First-principles data

1. monoclinic K4H2O2BrCl (Pm, No. 6): PBEsol+D3(BJ) theoretical band-gap energy 3.82 eV
2. tetragonal Ni2HfGe2 (I4/mmm, No. 139): r2SCAN (remark: without LO-TO splitting) maximum zone-center phonon frequency (no LO-TO splitting) 306 cm⁻¹
3. chalcopyrite-type zinc silicon phosphide, -0.8% uniaxial strain along [100]: HLE17 theoretical smallest direct gap 2.389 eV; vs experiment: unstrained ZnSiP2 (chalcopyrite, I-42d): smallest direct gap = 2.98 eV (A transition, pseudodirect material)
4. tetragonal CsNaMnTe2 (I-4m2, No. 119): HSE06 volume 36.5 Å³ per atom
5. beta-nickel monosulfide: PET-OMAD-S (machine-learned potential) c44 58.52 GPa, Poisson's ratio (Voigt–Reuss–Hill average) 0.309, longitudinal sound velocity vl (polycrystalline) 6.299 km/s, transverse wave speed cT in a polycrystalline solid 3.311 km/s, elastic Debye temperature θD 466.6 K; vs experiment: NiS (phase not stated): Debye temperature = 287 K (calorimetric, from heat capacity near 40 K, apparently counted per formula unit rather than per atom)
6. trigonal CaMg2Al6C6 (P-31m, No. 162): HSE06 theoretical band-gap energy 2.38 eV
7. cubic RuLiZn2 (Fm-3m, No. 225): r2SCAN resistivity ρ at 300 K 10.7 μΩ-cm
8. monoclinic Sn7C (Pm, No. 6): r2SCAN density of states within about 0.2 eV of the Fermi energy 0.195 states/eV per atom
9. monoclinic MgZnGe2As4 (Pc, No. 7): optB88-vdW direction-averaged hole mass mh (harmonic mean) 0.093 m₀
10. HfTiN2O (I4mm), -1.6% biaxial strain in the (110) plane: BLYP+U strain energy per atom 9.207 meV per atom, average in-plane stress (tensile positive) -5.725 GPa
11. trigonal In3BN3P (P3m1, No. 156), +2% biaxial strain in the (11-20) plane: HSE06 theoretical band-gap energy 0.00 eV
12. trigonal AlB3P2As2 (P3m1, No. 156): HSE06 (remark: without LO-TO splitting) maximum zone-center phonon frequency (no LO-TO splitting) 769 cm⁻¹
13. Mg2LaTaO6 (R-3): CAM-B3LYP (remark: without LO-TO splitting) maximum zone-center phonon frequency (no LO-TO splitting) 795 cm⁻¹
14. Lu3ScS4F4 (I4mm): PBEsol average electron effective mass 0.41 m₀
15. rhombohedral Sn3PbSi (R3m, No. 160), on the lattice of Sn3GeSi: r2SCAN+SOC theoretical band-gap energy 0.00 eV
16. LiInO2 (P3m1), on the lattice of LiTlO2: B1WC theoretical band-gap energy 3.28 eV; vs experiment: LiInO2 (I41/amd): optical gap = 4.0 eV (from a Tauc plot, at an unstated temperature, by diffuse reflectance, on a powder)